Computed values

compound, symmetry, functional, result, lab value
tetragonal Nb5Ge3, -, revPBE+D3, unit cell dimension a 10.058 Å; lattice parameter c 5.053 Å, "a = 10.165, c = 5.135 Å (tetragonal, X-ray diffraction)"
monoclinic Bi2O3, -, r2SCAN meta-GGA, "unit cell dimension a 5.877 Å; lattice parameter b 8.211 Å; lattice parameter c 7.512 Å; ∠(a, c) 112.89 °", "a = 5.849, b = 8.166, c = 7.51 Å (monoclinic alpha, P21/c setting, on the paper's own axes)"
pyrite-type OsS2, Pa-3, r²SCAN+D4, unit cell dimension a 5.624 Å, "a = 5.62 Å (erlichmanite, approximate value)"
Re2C, P6_3/mmc, BLYP, unit cell dimension a 2.900 Å; lattice parameter c 9.990 Å, "a = 2.842, c = 9.858 Å (powder XRD)"
Fe2P-type Pd2Si, -, DFT-LDA, unit cell dimension a 6.408 Å; lattice parameter c 3.431 Å, "a = 6.48, c = 3.42 Å (C22)"
rock-salt SrS, Fm-3m, vdW-DF-cx, unit cell dimension a 5.985 Å, a = 6.02 Å (298 K)
LaCuOSe, P4/nmm, r²SCAN+D4, unit cell dimension a 4.044 Å; lattice parameter c 8.760 Å, "a = 4.067, c = 8.801 Å"
La2Ti2O7, P2_1, vdW-DF-cx, "unit cell dimension a 7.771 Å; lattice parameter b 5.525 Å; lattice parameter c 12.982 Å; ∠(a, c) 98.64 °", "a = 7.809, b = 5.546, c = 13.014 Å (powder diffraction, on the paper's own axes)"
cubic TlI, -, DFT (PBE), unit cell dimension a 4.285 Å, "a = 4.19 Å (B2, red high-temperature modification)"
tolbachite (CuCl2), -, DFT-LDA, "unit cell dimension a 6.643 Å; lattice parameter b 3.224 Å; lattice parameter c 6.447 Å; ∠(a, c) 123.31 °", "a = 6.904, b = 3.3, c = 6.824 Å (298 K, powder X-ray diffraction, on the paper's own axes)"
tetragonal BiOBr, P4/nmm, optB88-vdW, unit cell dimension a 3.957 Å; lattice parameter c 8.268 Å, "a = 3.926, c = 8.103 Å (PbFCl type, 298 K)"
CsIO3, R3m, PBE0, unit cell dimension a 6.690 Å; lattice parameter c 8.215 Å, "a = 6.605, c = 8.087 Å (296 K, diffraction)"
CeS, Fm-3m, rVV10, unit cell dimension a 5.769 Å, a = 5.78 Å (NaCl type)
LiOH, P4/nmm, rev-vdW-DF2, unit cell dimension a 3.535 Å; lattice parameter c 4.330 Å, "a = 3.55, c = 4.35 Å (tetragonal)"
fcc Au, -, SCAN, unit cell dimension a 4.092 Å, a = 4.08 Å (fcc)
marcasite-type OsSb2, -, HSE06 hybrid DFT, unit cell dimension a 5.939 Å; lattice parameter b 6.690 Å; lattice parameter c 3.209 Å, "a = 5.912, b = 6.653, c = 3.196 Å (diffraction, on the paper's own axes)"
Cs2HfF6, P-3m1, B3LYP, unit cell dimension a 6.524 Å; lattice parameter c 5.168 Å, "a = 6.39, c = 5 Å (hexagonal, powder, X-ray diffraction card)"
LiMgVO4, Cmcm, DFT-LDA, unit cell dimension a 5.542 Å; lattice parameter b 8.459 Å; lattice parameter c 6.126 Å, "a = 5.628, b = 8.612, c = 6.238 Å (293 K, diffraction, on the paper's own axes)"
rock-salt BaS, Fm-3m, PBE0, unit cell dimension a 6.408 Å, a = 6.39 Å (rock salt)
half-Heusler ZrCoSb, -, r²SCAN0, unit cell dimension a 6.014 Å, a = 6.068 Å (half-Heusler)
LaCu2, P6/mmm, DFT (PBEsol), unit cell dimension a 4.268 Å; lattice parameter c 3.768 Å, "a = 4.346, c = 3.807 Å (diffraction)"
FeBr2, P-3m1, vdW-DF3-opt2, unit cell dimension a 3.664 Å; lattice parameter c 6.139 Å, a = 3.772 Å (CdI2 type)
Eu3In2P4, Pnnm, rev-vdW-DF2, unit cell dimension a 6.458 Å; lattice parameter b 15.894 Å; lattice parameter c 4.292 Å, "a = 6.699, b = 16.097, c = 4.271 Å (90 K, diffraction, on the paper's own axes)"
kagome Fe3Sn2, -, RPBE, unit cell dimension a 5.380 Å; lattice parameter c 20.044 Å, "a = 5.344, c = 19.845 Å (rhombohedral)"